1. TaCoAl in Cmmm, orthorhombic, P = 1.5 GPa: EAM (force field) (remark: doubtful: it relaxed to a cell whose proportions differ from the given one's by over 8%) atomic volume 14.6 Å³/atom
2. hcp Ni in P63/mmc, -2.4% biaxial strain in the (11-20) plane: r2SCAN meta-GGA atomic volume 10.3 Å³/atom; vs experiment: unstrained Ni (Fm-3m): volume = 10.94 Å³/atom (diffraction)
3. CsFeTlF₆ in Imma, orthorhombic: r2SCAN meta-GGA maximum local spin moment 3.880 μB
4. NbSeS in P-6m2: DFT (PBE) (remark: doubtful) density of states N(E) averaged over approximately EF ± 0.4 eV 0.692 states/eV per atom
5. PbGe2Te3 in P-3m1, +0.5% biaxial strain in the (0001) plane: DFT (PBEsol) atomic volume 28.4 Å³/atom
6. EuGaO₃ in C2/m, monoclinic, -0.8% strain applied along the [100] axis: DFT (PBEsol) maximum distance from Eu to its first-shell neighbors 2.382 Å, mean transverse normal strain 0.286 %
7. pyrochlore Y₂Mn₂O₇, -1% biaxial strain parallel to (110): SevenNet-0 (machine-learned potential) atomic volume 11.4 Å³/atom; vs experiment: unstrained Y2Mn2O7 (Fd-3m): volume = 11.03 Å³/atom (diffraction)
8. CuSnO₂, sheet, uniaxial strain of -0.8% in the sheet plane, transverse to the shortest primitive vector: PET-OMAD-S (machine-learned potential) strain energy 0.357 meV/atom, uniaxial stress as force per unit width (positive for tension) -0.412 N/m
9. TaW₂MoP₄ in Pmm2, orthorhombic: DFT (PBE) unit-cell edge length a 3.260 Å, b-axis lattice constant 6.471 Å, c-axis lattice parameter 5.657 Å, mass per unit volume 10.69 g/cm³, mean distance to the closest neighbouring atom 2.470 Å, shortest W–neighbor distance in the first coordination shell 2.473 Å
10. LaRu₂P₂ in I4/mmm, tetragonal, -2.4% biaxial strain parallel to (110): r2SCAN meta-GGA perpendicular strain ε⊥ along the (110) normal 1.046 %
11. Ga₄As₃Sb in R3m, rhombohedral, -0.8% biaxial strain parallel to (0001): r2SCAN meta-GGA perpendicular strain ε⊥ along the (0001) normal 0.343 %
12. yttrium niobate in P4̄m2, tetragonal, P = 2 GPa: revTPSS calculated minimum direct energy gap 2.110 eV; vs experiment: YNbO4 (monoclinic fergusonite, C2/c) at ambient pressure: band gap = 4.55 eV (powder, UV-vis diffuse reflectance)
13. ScIn₂AlO₆ in R3, rhombohedral: SevenNet-l3i5 (machine-learned potential) formation energy per atom -2.37 eV atom⁻¹
14. MnFePtNi in P4mm, tetragonal: MACE-MPA-0 (machine-learned potential) atomic volume 13.3 Å³/atom
15. MnFePdNi₅ in Amm2, orthorhombic, +1.5% biaxial strain parallel to (001): PET-OMat-S (machine-learned potential) strain energy 3.419 meV/atom, average in-plane stress (tensile positive) 2.978 GPa
16. Li₄AgBr₅ in I4/mmm, tetragonal: optB88-vdW average electron effective mass 0.38 m0
17. NiAuSn₈ in C222, orthorhombic: DFT (PBEsol) formation energy per atom -0.15 eV atom⁻¹
18. Ni2AgSn in Fm-3m, -1.5% uniaxial strain along [111]: DFT (PBEsol) unit-cell edge length a 6.075 Å, mass per unit volume 10.20 g/cm³, mean distance to the closest neighbouring atom 2.593 Å, shortest Sn–neighbor distance in the first coordination shell 2.589 Å, maximum distance from Sn to its first-shell neighbors 2.644 Å, mean transverse normal strain 0.420 %
19. TiAl3 in Cmmm: DFT (PBEsol) calculated energy gap 0.00 eV; vs experiment: TiAl3 (phase not stated): band gap = 0 eV (metallic, no gap)
20. Ag₂AuCl₃ in P3̄m1, trigonal: PET-OMAD-S (machine-learned potential) atomic volume 20.2 Å³/atom
21. galena (lead(II) sulfide) in Fm3̄m, cubic: PET-OMAD-S (machine-learned potential) atomic volume 25.7 Å³/atom; vs experiment: volume = 26.06 Å³/atom (250 K, diffraction)
22. rosiaite-type strontium metaantimonate, +1.5% biaxial strain parallel to (0001): DFT (PBE) unit-cell edge length a 5.434 Å, c-axis lattice parameter 5.389 Å, mass per unit volume 5.147 g/cm³, mean distance to the closest neighbouring atom 2.097 Å, shortest Sr–neighbor distance in the first coordination shell 2.595 Å, maximum distance from Sr to its first-shell neighbors 2.595 Å; vs experiment: unstrained SrSb2O6 (P-31m): a = 5.272, c = 5.366 Å (294 K, diffraction)
23. Ti₃VO₈ in Cmmm, orthorhombic, +1.2% biaxial strain parallel to (100): DFT (PBEsol) maximum local spin moment 0.837 μB, strain energy 5.032 meV/atom, average in-plane stress (tensile positive) 6.806 GPa
24. WTe2, sheet: SCAN ionization energy 4.82 eV